First-principles data

Calculations on weberite-type calcium pyroantimonate with DFT (r2SCAN) yield a mean atomic volume of 12.7 Å3/atom. Experimentally, Ca2Sb2O7 (Fd-3m) has a volume of 12.27 Å³/atom (diffraction). Calculations on Sc2InS in P6_3/mmc with r2SCAN+rVV10 yield a calculated band gap of 0.00 eV. With DFT (PBEsol), we obtain for A15 Mo3Si in Pm-3n a mass per unit volume of 9.13 g/cc, an energy relative to the most stable decomposition products of -65 meV per atom and a D(E_F) of 0.45 per eV per atom. When it is measured, the density is 8.7 g/cm³ (A15). Calculations on TiCu3Al2 in P6_3/mmc with DFT (r2SCAN) yield a K_0 of 139 GPa. Calculations on wurtzite ZnO in P63mc with hybrid DFT (HSE06) yield a calculated lowest direct bandgap of 2.51 eV, a mass per unit volume of 5.66 g/cc and an energy relative to the most stable decomposition products of -961 meV per atom. In experiments on it, the band gap is 3.3 eV (298 K) and the density is 5.6 g/cm³ (zincite). With hybrid DFT (HSE06), we obtain for Ba2Sc2Ge2O in I4/mmm a calculated band gap of 0.00 eV. Calculations on Be16OTe8S7 in I-4 with r2SCANh yield a calculated band gap of 2.92 eV. Calculations on ScHf7O16 in Fm-3m with DFT (r2SCAN) yield a mean atomic volume of 10.8 Å3/atom. With DFT (r2SCAN), we obtain for Heusler Ni2TiGa in Fm-3m a mean formation energy of a set of vacancies of 0.72 eV. Calculations on Cd3Zn12MnSe16 in I-43m with DFT (r2SCAN) yield a frequency of the most intense infrared-active mode of 195 cm-1, a maximum IR mode intensity of 3365 km/mol per formula unit, a total integrated infrared absorption intensity per unit volume of 7.18 km/mol per Å³, a ratio of strongest-line to total infrared intensity (I_max/I_tot) of 61 % and a frequency of the highest optical mode at q = 0 neglecting LO–TO splitting of 232 cm-1. Calculations on BaTi3Nb4O17 in Cmcm with DFT (r2SCAN) yield a calculated band gap of 2.71 eV. Calculations on a MnCo3B4(012) slab in Pm with RPBE yield a hydrogen adsorption energy calculated with the RPBE functional of -0.354 eV, a CO adsorption energy (RPBE) of -1.31 eV and a RPBE adsorption energy of H relative to that of CO of 0.96 eV.